First-principles data

formula  space group  system  method  remark  result  experiment
MnFeSe2  P-3m1, no. 164  -2.4% uniaxial strain along [0001], other dimensions held  optB88-vdW  doubtful  N(E) within ~0.2 eV of E_F 0.456 states/eV per atom; spin polarisation of the electronic states near the Fermi level 23.15 %  -
beta-NaFeO2-type zinc germanium nitride  -  -  PBE0@PBE  -  calculated minimum direct band gap 3.618 eV  band gap 3.4 eV (beta-NaFeO2-type orthorhombic, powder, UV-vis diffuse reflectance)
silica  Cc, no. 9  -1.2% uniaxial strain along [010]  GGA-PBEsol  -  atomic volume 15.3 Å^3/atom  unstrained SiO2 (Cc): volume 14.74 Å³/atom (diffraction)
Sc2AgAl  F-43m, no. 216  -  rev-vdW-DF2  -  N(E) within ~0.2 eV of E_F 1.435 states/eV per atom; mean magnitude of the group velocity on the Fermi surface 1.501 10⁵ m/s  -
Y2Zr2O7  Fd-3m  -1.6% biaxial strain in the (001) plane  r2SCAN+rVV10  -  atomic volume 12.8 Å^3/atom  -
Nb2WMoSe8  Pmm2, no. 25  -1.5% uniaxial strain along [001]  GFN1-xTB (tight binding)  -  N(E) within ~0.4 eV of E_F 0.564 states/eV per atom; strain energy 1.677 meV atom⁻¹; σ (uniaxial, tension positive) -1.759 GPa  -
SnSi2O6  C2, no. 5  -  GGA-PBE  -  electron band mass 0.61 m₀  -
TaVO5  P2/m, no. 10  -  DFT-LDA  -  hole conductivity effective mass (directional harmonic mean) 1.952 m₀  -
barium iron tantalate  P4/mmm, no. 123  +4.5% shear strain between [001] and [110]  LAK  -  net magnetization 0.49 μB/atom  -
KLi6BiO6  R-3m, no. 166  +1.5% uniaxial strain along [1-100], other dimensions held  GGA-PBEsol  -  hole conductivity effective mass (directional harmonic mean) 1.722 m₀  -
TlVO3  R3m  -  GGA-PBE  -  calculated E_gap 1.34 eV  -
Sr2TiNbO6  P4/mmm, no. 123  -2% biaxial strain in the (001) plane  GGA-PBE  -  strain perpendicular to the (001) plane 1.205 %  -
Sc3FeC4  Immm, no. 71  -  PET-OMat-S (machine-learned potential)  -  atomic volume 11.2 Å^3/atom  volume 11.16 Å³/atom (293 K, diffraction)
TiSn3O8  I-42m, no. 121  -  GGA-PBE  doubtful  hole conductivity effective mass (directional harmonic mean) 5.392 m₀  -
AlB2-type scandium diboride  P6/mmm, no. 191  at 6 GPa  GGA-PBE  -  product of resistivity and electron mean free path in the ab plane 9.181 10⁻¹⁶ Ω m²; ρ_0λ along c 11.30 10⁻¹⁶ Ω m²  -
Sn3SSe2  P-3m1  -  SCAN  without LO-TO splitting  highest-frequency Γ mode without LO–TO splitting 181 cm⁻¹  -
CoBrI  R3m  -  rev-vdW-DF2  -  E_f -0.37 eV per atom  -
Hf2S3Se  -  sheet  GGA-PBE  -  calculated minimum direct band gap 1.016 eV  -
MoTeSe  -  sheet  HSE  -  calculated minimum direct band gap 1.656 eV  -
CLYC (CLYC)  -  -  r²SCAN  -  atomic volume 28.8 Å^3/atom  volume 28.82 Å³/atom (diffraction)
Ta4AsBr  P4mm, no. 99  -  MACE-MPA-0 (machine-learned potential)  -  E_f -0.24 eV per atom  -
Ni4GeSn  P-6m2, no. 187  -  r2SCAN+rVV10  -  N(E) within ~0.2 eV of E_F 0.594 states/eV per atom  -
K2NiF4-type Rb2MgF4  I4/mmm, no. 139  on the lattice of Rb2MnF4  GGA-PBEsol  -  average nearest-neighbor distance 2.277 Å; Mg-site bond length averaged over the 6 nearest neighbours 2.064 Å  -
CsNaPdI2Br4  I-4m2  at 3 GPa  PET-OMAD-S+D3(BJ) (machine-learned potential)  -  atomic volume 27.5 Å^3/atom  -
Mg3ZnO4  C2/m, no. 12  -  r²SCAN  doubtful: it includes the strain energy of another functional's geometry  E_f -2.67 eV per atom  -
lanthanum tantalate  I-4m2, no. 119  -  PBE0@PBE  -  calculated minimum direct band gap 5.491 eV  -
WMoS2Se2  P3m1, no. 156  +1% biaxial strain in the (0001) plane, other dimensions held  optB88-vdW  -  hole conductivity effective mass (directional harmonic mean) 0.736 m₀  -
BaCd4La  F-43m, no. 216  +1.5% uniaxial strain along [001], other dimensions held  GGA-PBEsol  -  average nearest-neighbor distance 3.207 Å; smallest first-neighbour distance of lanthanum 3.574 Å; first-shell La bond distance (max.) 3.751 Å  -
anatase-type tin dioxide  I41/amd, no. 141  at 9 GPa  GGA-PBEsol  doubtful  a 3.962 Å; c 9.987 Å; average nearest-neighbor distance 2.029 Å; Sn-site bond length averaged over the 6 nearest neighbours 2.039 Å  -
InGa2Al2P5  Cm, no. 8  -  DFT-LDA  -  atomic volume 21.0 Å^3/atom  -
NaCl-type lanthanum arsenide  -  -  GGA-PBEsol  -  bulk modulus K 72 GPa  bulk modulus 92 GPa
Ni2GaAs  Pmc21  +2% biaxial strain in the (001) plane, other dimensions held  GGA-PBEsol  -  N(E) within ~0.2 eV of E_F 0.381 states/eV per atom; strain energy 9.078 meV atom⁻¹; average in-plane stress (tensile positive) 5.426 GPa  -